Simulation summary

Task: estimate the r2SCAN meta-GGA result for Pu4C2Cl5 [Immm, #71].
Answer: calculated energy band gap 0.00 eV

Q: What does r2SCAN meta-GGA give for YAg3O4 [Pm-3n, #223]?
A: The shear modulus μ is 13 GPa and the Young's modulus (Y) is 36 GPa.

Task: estimate the DFT (PBEsol) result for MgCu4Sn-type YMgNi4.
Answer: E_form -0.39 eV atom⁻¹

Task: estimate the r2SCAN+rVV10 result for a (211)-oriented AgMg2InTe4 surface [I-42m, #121].
Answer: γ_surf 0.53 J/m2

Q: What does HSE06 hybrid DFT give for ordered GaSb0.5P0.5 [R3m, #160]?
A: The calculated minimum direct energy gap is 0.12 eV.

Task: estimate the r2SCAN meta-GGA result for Y3Ni4Ga4 [I-43m, #217].
Answer: max. atomic moment 0.30 μ_B, Js 0.09 T, Fermi-level spin polarization magnitude 43 % and energy advantage of parallel spin alignment over the best alternative arrangement 13 meV per magnetic atom

Task: estimate the r2SCAN+rVV10 result for Ag2CdGeTe3S [Cm].
Answer: ρ 5.84 g/cc, formation energy ΔEcp relative to the most competing phases 34 meV per atom and cohesion energy 3.00 eV atom⁻¹

Q: What does Boltzmann equation in r2SCAN+U, with V's mass set to 24.3 give for Mg4VO5 [I4/m, #87] (temperature: 300, mass of: V, mass: 24.3) (remark: without scattering by spins)?
A: The κ_lat,b(300 K) from r²SCAN+U BTE calculations with the mass of one atomic species changed is 39.20 W m⁻¹ K⁻¹ and the r²SCAN+U Boltzmann transport lattice thermal conductivity κ_lat along c at 300 K with one element assigned a different mass is 37.89 W m⁻¹ K⁻¹.

Q: What does r2SCAN meta-GGA give for Sc5AsS5 [C2/m, #12]?
A: The ρ is 3.52 g/cc, the formation energy ΔEcp relative to the most competing phases is 10 meV per atom, the cohesion energy is 5.51 eV atom⁻¹ and the N(EF) is 0.31 per eV per atom.

Q: What does Boltzmann equation in PBEsol give for HoOF [R-3m] (temperature: 300)?
A: The directionally averaged lattice thermal conductivity κl at 300 K from the phonon BTE with PBEsol force constants is 6.01 W m⁻¹ K⁻¹, the lattice thermal conductivity along the least conductive direction at 300 K (BTE, PBEsol) is 4.45 W m⁻¹ K⁻¹, the lattice thermal conductivity anisotropy κ_max/κ_min at 300 K (PBEsol, BTE) is 1.53, the mean frequency-normalised phonon broadening at 300 K from Boltzmann transport with the PBEsol functional is 3.10 % and the relative contribution of phonon coherences to the lattice thermal conductivity at 300 K (BTE, PBEsol) is 5.00 %.

Task: estimate the r2SCAN+rVV10 result for the (101) surface of Ag3PSe4 [Pmn21].
Answer: γ_surf 0.38 J/m2

Q: What does r2SCAN+U give for CuNbO3 [R3c, #161]?
A: The magnetic moment per atom is 0.00 Bohr magnetons per atom.

Task: estimate the rev-vdW-DF2 result for beta-indium monoselenide.
Answer: E_form -0.48 eV atom⁻¹
In experiments on InSe (rhombohedral, R3m), the formation enthalpy is -118 kJ/mol (298 K).

Q: What does r2SCAN meta-GGA give for Pd2Zn [Pnma, #62]?
A: The magnetic moment per atom is 0.00 Bohr magnetons per atom.

Task: estimate the r2SCAN+U result for Mn3Fe4(PO4)6 [P-1, #2].
Answer: max. atomic moment 4.24 μ_B, Js 0.00 T and energy advantage of parallel spin alignment over the best alternative arrangement -25.2 meV per magnetic atom

Task: estimate the HSE06 hybrid DFT result for ordered Cd0.2Zn0.8Se [I-4m2, #119].
Answer: E_form -0.84 eV atom⁻¹

Task: estimate the r2SCAN meta-GGA result for AgPS [Pnma, #62] (gap: HSE06, wavelength: 589, thickness: 500).
Answer: calculated EP at the smallest direct gap 0.00 eV

Q: What does r2SCAN+rVV10 give for Sc2InS [R-3m, #166]?
A: The calculated energy band gap is 0.00 eV.

Q: What does Boltzmann equation in r2SCAN give for PKU-5 (Al4B6O15)?
A: The off-diagonal share of the lattice thermal conductivity at 300 K from r2SCAN Boltzmann transport is 2.84 %, the κL,max/κL,min (r2SCAN, 300 K) is 2.25, the lowest directional κL at 300 K (r2SCAN) is 10.72 W m⁻¹ K⁻¹, the r2SCAN average phonon linewidth-to-frequency ratio at 300 K is 0.8 % and the r2SCAN BTE lattice thermal conductivity at 300 K, averaged over x, y and z is 15.20 W m⁻¹ K⁻¹.

Q: What does AMSET, without screening, in r2SCAN with spin-orbit coupling give for Cu2MgGeTe4 [I-42m, #121] (temperature: 600, carriers: electrons, doping: 19)?
A: The μn at 600 K from AMSET is 128 cm²/(V s) and the Seebeck coefficient calculated with AMSET at 600 K and an electron concentration of 10¹⁹ cm⁻³ is -225 μV/K.

Q: What does r2SCAN meta-GGA give for BiMnO3 [C2/c]?
A: The calculated energy band gap is 0.00 eV.
In experiments on it, the band gap is 0.9 eV (monoclinic distorted perovskite, powder, soft X-ray emission and absorption).

Q: What does r2SCAN, from the optical spectrum give for Ba2YCu2CoO7 [Ima2, #46] (wavelength: 633, thickness: 10)?
A: The Drude plasma frequency is 0.69 eV.

Task: estimate the r2SCAN+rVV10 result for the (100) surface of GaTa4Te4Se4 [F-43m].
Answer: ionization potential (IP) 4.89 eV

Q: What does G0W0 from r2SCAN give for NaSi2N3 [Cmc21]?
A: The calculated G0W0 direct quasiparticle gap is 6.69 eV.

Q: What does r2SCAN+U give for a (001)-oriented Mg6ZnMnO8 surface [P4/mmm, #123]?
A: The γ_surf is 0.93 J/m2.

Task: estimate the r2SCAN+rVV10 result for BaCu2GeS4 [P3121, #152].
Answer: volume per atom 21.3 A^3/atom
Measurements on BaCu2GeS4 (P31) find a volume of 21.65 Å³/atom (diffraction).

Q: What does r2SCAN meta-GGA give for titanite-type CaAlSiO4F?
A: The lattice thermal conductivity along the a axis at 300 K from the Boltzmann transport equation with r2SCAN is 8.05 W m⁻¹ K⁻¹, the component of the lattice thermal conductivity tensor along b at 300 K (DFT-r2SCAN, BTE) is 7.07 W m⁻¹ K⁻¹, the c-axis lattice thermal conductivity at 300 K from the Boltzmann transport equation with r2SCAN is 5.86 W m⁻¹ K⁻¹, the phonon mean-free-path at a normalised accumulated thermal conductivity of 0.5 at 300 K (Peierls–Boltzmann equation, r²SCAN) is 17.0 nm, the lattice contribution to the thermal conductivity at 300 K (directional average, single isotope per element, r2SCAN + BTE) is 7.41 W m⁻¹ K⁻¹ and the 4ph scattering rate Γ_4ph normalised by the total rate for heat-carrying modes at 300 K (BTE with r2SCAN force constants) is 8.9 %.

Task: estimate the r2SCAN meta-GGA result for MgAg4In [C2/m].
Answer: E_form -0.11 eV atom⁻¹

Q: What does r2SCAN+rVV10 give for La3As2Se [Immm, #71]?
A: The magnetic moment per atom is 0.00 Bohr magnetons per atom.

Q: What does Boltzmann equation in r2SCAN give for Mg2InPN4 [Pmn21]?
A: The off-diagonal share of the lattice thermal conductivity at 300 K from r2SCAN Boltzmann transport is 0.57 %, the ratio of maximum to minimum directional lattice thermal conductivity at 300 K from the Boltzmann transport equation with the r2SCAN functional is 1.34, the lowest directional κL at 300 K (r2SCAN) is 25.1 W m⁻¹ K⁻¹, the mean relative phonon linewidth at 300 K (BTE, r2SCAN) is 0.58 % and the r2SCAN BTE lattice thermal conductivity at 300 K, averaged over x, y and z is 30.70 W m⁻¹ K⁻¹.

Task: estimate the r2SCAN+rVV10 result for Zr4GeTe5 [R-3m, #166].
Answer: E_form -0.95 eV atom⁻¹

Task: estimate the r2SCAN meta-GGA result for La3Ga5ZrO14 [P321, #150].
Answer: lattice contribution to the thermal conductivity at 300 K, maximized over direction (Boltzmann equation, r2SCAN functional) 1.73 W m⁻¹ K⁻¹